{"compound": "tetragonal Al3P2As", "space_group": "I-4m2, #119", "system": "+1% (001) biaxial strain", "method": "PET-OMat-S (machine-learned potential)", "strain energy [meV per atom]": 1.595, "⟨σ_∥⟩ (tension positive) [GPa]": 1.160}
{"compound": "monoclinic Sr2TlTaO6", "space_group": "C2/m, #12", "method": "MACE-MPA-0 (machine-learned potential)", "G_Hill [GPa]": 49.93, "E_Hill [GPa]": 132.4, "Poisson's ratio (Voigt–Reuss–Hill average)": 0.326, "longitudinal acoustic velocity (polycrystalline average) [km/s]": 5.081, "polycrystalline transverse sound velocity [km/s]": 2.583, "Debye temperature from elastic constants [K]": 352.9}
{"compound": "orthorhombic Mg2GaSi", "space_group": "Amm2, #38", "system": "-2.25% [100] uniaxial strain", "method": "hybrid DFT (HSE06)", "remark": "without LO-TO splitting", "highest phonon wavenumber at q = 0 (without LO–TO splitting) [1/cm]": 345}
{"compound": "rhombohedral Li2MoBr6", "space_group": "R-3, #148", "method": "r²SCAN+rVV10", "magnetic moment [μ_B/atom]": 0.22}
{"compound": "Zr4C2SbTe", "space_group": "P-6m2", "method": "DFT (r2SCAN)", "resistivity ρ at 300 K [μΩ-cm]": 37.3}
{"compound": "MgHgS2", "space_group": "Pmc21", "method": "hybrid DFT (HSE06)", "calculated E_g (direct) [eV]": 2.198}
{"compound": "Ag2HgGeS4", "space_group": "I-4", "method": "DFT (r2SCAN)", "formation energy per atom [eV per atom]": -0.31}
{"compound": "hexagonal Te2Se", "space_group": "P63mc, #186", "system": "+3% [1-100] uniaxial strain", "method": "r²SCAN+D3(BJ)", "strain energy [meV per atom]": 4.568, "stress along the uniaxial loading direction (positive for tension) [GPa]": 1.589}
{"compound": "SnGe4Si", "space_group": "Imm2", "method": "GFN1-xTB (tight binding)", "G_Hill [GPa]": 28.60, "E_Hill [GPa]": 75.54, "Poisson's ratio (Voigt–Reuss–Hill average)": 0.321, "Vickers hardness predicted by an empirical model [GPa]": 4.319, "longitudinal acoustic velocity (polycrystalline average) [km/s]": 4.746, "polycrystalline transverse sound velocity [km/s]": 2.440}
{"compound": "orthorhombic HfO2", "space_group": "Pca21, #29", "system": "-2% [010] uniaxial strain", "method": "PET-MAD-S 1.6 (machine-learned potential)", "average lattice thermal conductivity at 300 K [W/mK]": 11.81, "orientation-averaged phonon thermal conductivity at 300 K for isotopically pure material [W/mK]": 11.85, "observed": "unstrained HfO2 (monoclinic, P21/c): thermal conductivity 1.14 W/(m K)"}
{"compound": "TeO3", "space_group": "R-3c", "system": "-1% biaxial strain in the (0001) plane", "method": "DFT (PBEsol)", "volume [Å³ per atom]": 11.5, "observed": "unstrained TeO3 (R-3c): volume 11.35 Å³/atom (diffraction)"}
{"compound": "rhombohedral La2Rh3Ge", "space_group": "R-3m, #166", "system": "-1.5% (0001) biaxial strain", "method": "DFT (r2SCAN)", "volume [Å³ per atom]": 18.6}